Simulation summary

ScY<sub>2</sub>GaN<sub>4</sub> (R-3m) by DFT-PBE => hole mass (harmonic mean over directions) 0.573 m_e
antifluorite Na2Se (Fm-3m), at 1 GPa by DFT-PBEsol (remark: doubtful) => hole mass (harmonic mean over directions) 0.727 m_e
rutile magnesium fluoride (P4<sub>2</sub>/mnm) by DFT-PBEsol => hole mass (harmonic mean over directions) 2.949 m_e
bismuth oxyselenide (I4/mmm), biaxial ε<sub>∥</sub> = +0.75%, (001) plane by PW91 => hole mass (harmonic mean over directions) 0.495 m_e; vs lab value: unstrained Bi2O2Se (I4/mmm): hole mass 0.3 m_e (single crystal, transverse, ARPES)
BeZnS2 (P-4m2), -2.4% uniaxial strain along [100] by DFT (LDA) => hole mass (harmonic mean over directions) 0.424 m_e, energy relative to the unstrained cell 4.061 meV/atom, uniaxial stress, positive in tension -3.298 GPa
zinc-blende SiGe, biaxial ε<sub>∥</sub> = -1.5%, (001) plane by DFT-r2SCAN => hole mass (harmonic mean over directions) 0.161 m_e, energy relative to the unstrained cell 5.074 meV/atom, mean in-plane stress, positive in tension -2.587 GPa
Cd<sub>2</sub>SSe (P-4m2), -2.4% biaxial strain in (001), no Poisson relaxation by DFT-PBEsol => hole mass (harmonic mean over directions) 0.193 m_e, energy relative to the unstrained cell 12.38 meV/atom, mean in-plane stress, positive in tension -3.220 GPa
SnZnS2 (P-4m2) by RPBE (remark: doubtful) => hole mass (harmonic mean over directions) 0.457 m_e